DFT results

Crystal  Symmetry  Method  Cell volume per atom [A^3/atom]  experiment
Hf-Ir-Pt compound Hf2Ir5Pt  Pbam, no. 55  r2SCAN  15.4  -
potassium lithium sulfide KLiS5  P-1, no. 2  r2SCAN+rVV10  23.0  -
Nb3PoAt7  P3m1, no. 156  r2SCAN+rVV10  34.9  -
Eu-Mg-Pb compound EuMgPb  Pnma, no. 62  r2SCAN  29.1  -
barium palladium oxide Ba3PdO  C2/c, no. 15  r2SCAN+rVV10  35.6  -
Zr-Co-Zn compound Zr4CoZn  P4/mcc, no. 124  r2SCAN  19.3  -
Mg3TiPt12  P4/mmm  r2SCAN  15.1  -
Ca-La-Sc compound CaLa2Sc  P4/mmm, no. 123  r2SCAN  36.2  -
Na-In-Sn compound NaInSn  P6_3mc, no. 186  r2SCAN  26.8  -
C14H14MnN2O5S2  C2/c, no. 15  r2SCAN+rVV10  10.0  -
Y2Pd3Pt3  Pmmm  r2SCAN  17.2  -
LaIO5  C2/c, no. 15  r2SCAN  15.3  -
lanthanum indium selenide La5InSe4  I4/m, no. 87  r2SCAN+rVV10  29.6  -
Y2NiPt4Ga3  P-4m2  r2SCAN  17.8  -
Sc5Zr3  Cmmm  r2SCAN  24.0  -
calcium silver scandium telluride CaAgScTe3  C2/m, no. 12  r2SCAN+rVV10  28.2  -
cesium rubidium gold hydride Cs3RbAu2H6  P-3m1, no. 164  r2SCAN+rVV10  24.3  -
La-Ir-Sn compound La5Ir2Sn2  Cmce, no. 64  r2SCAN  29.8  -
barium neodymium niobium oxide Ba2NdNbO6  Fm-3m, no. 225  r2SCAN  16.1  Ba2NdNbO6 (C2/m): volume 15.69 Å³/atom (diffraction)
Cs3AcPu2S6  C2/m  r2SCAN+rVV10  31.7  -
tantalum telluride TaTe3  P2_1/m, no. 11  r2SCAN+rVV10  27.6  -
Fr2AgCmF6  Fm-3m  r2SCAN  21.1  -
Y4As3Se  I4/mmm, no. 139  r2SCAN  24.4  -
yttrium rhodium silicide YRh5Si2  Immm, no. 71  r2SCAN  15.5  -
La-Y compound La7Y3  Immm, no. 71  r2SCAN  37.0  -
potassium iron plutonium sulfide KFePuS3  P2_1/m, no. 11  r2SCAN+rVV10  25.4  -
NaLaCdBr6  P-31c  r2SCAN+rVV10  32.2  -
KBeF3  P212121  r2SCAN  14.5  -
Sc3Rh  Pnma  r2SCAN  21.3  -
Fe-Au compound FeAu3  P4/mmm, no. 123  r2SCAN  16.4  -
Zr-Mn-Ga compound ZrMn6Ga6  Imm2, no. 44  r2SCAN  15.1  -
Ni-Ru-Ga compound Ni14RuGa  Amm2, no. 38  r2SCAN  11.0  -